First-principles data

Compound	Symmetry	Case	experimental value	Method	Remark	Result
PdNb₂S₄Se₂	#12	-	-	SCAN+rVV10	-	average DOS within approximately ±0.4 eV of the Fermi level 0.154 states/eV per atom
TiSe	P4/mmm	-	-	DFT (LDA)	-	average DOS within approximately ±0.4 eV of the Fermi level 0.864 states/eV per atom
LaScGa2	Cmmm	-	-	DFT-PBEsol	doubtful: it relaxed to a cell whose proportions differ from the given one's by over 8%	average DOS within approximately ±0.4 eV of the Fermi level 0.625 states/eV per atom
YLuH₄	#123	1/1 superlattice	-	rMS-RPBEl	-	average DOS within approximately ±0.4 eV of the Fermi level 0.205 states/eV per atom
Zr5Al	Cmmm	-	-	AM05	-	average DOS within approximately ±0.4 eV of the Fermi level 1.128 states/eV per atom
Pt₃Pd₃Ag₃In₂Ga	#35	-	-	DFT (LDA)	-	average DOS within approximately ±0.4 eV of the Fermi level 0.292 states/eV per atom
Ca₂Pd₂Ag	#12	-	-	DFT-r2SCAN	-	average DOS within approximately ±0.4 eV of the Fermi level 0.319 states/eV per atom; highest Γ-point phonon frequency of the simulation cell 215.7 cm⁻¹
PbSi₇C₂Ge₆	#44	ε = +1.6% along [001], all other strain components zero	-	DFT-HSE06	-	average DOS within approximately ±0.4 eV of the Fermi level 0.152 states/eV per atom
Nb10SnPb	C2/m	-	-	DFT-PBEsol	doubtful: it relaxed to a cell whose proportions differ from the given one's by over 8%	average DOS within approximately ±0.4 eV of the Fermi level 0.827 states/eV per atom; polycrystalline shear modulus in the Voigt-Reuss-Hill approximation 54.79 GPa; Hill-averaged Young's modulus 148.6 GPa; highest Γ-point phonon frequency of the simulation cell 244.2 cm⁻¹; formation energy referenced to the Cmmm phases of Nb₅Sn and Nb₅Pb 0.577 meV atom⁻¹; Poisson's ratio (Hill) 0.356
PtGeSe2Te2	P-1	-	-	DFT (LDA)	-	average DOS within approximately ±0.4 eV of the Fermi level 0.428 states/eV per atom
La₄ZrPb₃O₄	#107	-	-	DFT-HSE06	-	average DOS within approximately ±0.4 eV of the Fermi level 0.216 states/eV per atom
Pt₃In	#166	-	-	DFT-HSE06	-	average DOS within approximately ±0.4 eV of the Fermi level 0.555 states/eV per atom
In₄SiGeS₂Te₄	#38	-	-	DFT-PBEsol	-	average DOS within approximately ±0.4 eV of the Fermi level 0.413 states/eV per atom; highest Γ-point phonon frequency of the simulation cell 249.6 cm⁻¹
Nb₃SeO₈	#12	-	-	r2SCAN+D3(BJ)	-	average DOS within approximately ±0.4 eV of the Fermi level 0.568 states/eV per atom
Sc₂CoAl₈	#123	-	-	DFT-PBEsol	-	average DOS within approximately ±0.4 eV of the Fermi level 0.339 states/eV per atom; polycrystalline shear modulus in the Voigt-Reuss-Hill approximation 74.19 GPa; Hill-averaged Young's modulus 178.5 GPa; C11 205.7 GPa; C12 45.18 GPa; C13 49.86 GPa
η-Mn₃N₂	-	-1.6% axial strain in the [001] direction	unstrained Mn3N2 (I4/mmm): ordered moment 3.4 μB (for Mn, 11 K, neutron powder diffraction)	DFT-HSE06	-	average DOS within approximately ±0.4 eV of the Fermi level 0.152 states/eV per atom; highest spin magnetic moment among all atomic sites 3.900 Bohr magnetons; strain energy E_s 3.202 meV atom⁻¹; uniaxial stress (+ tensile, − compressive) -5.605 GPa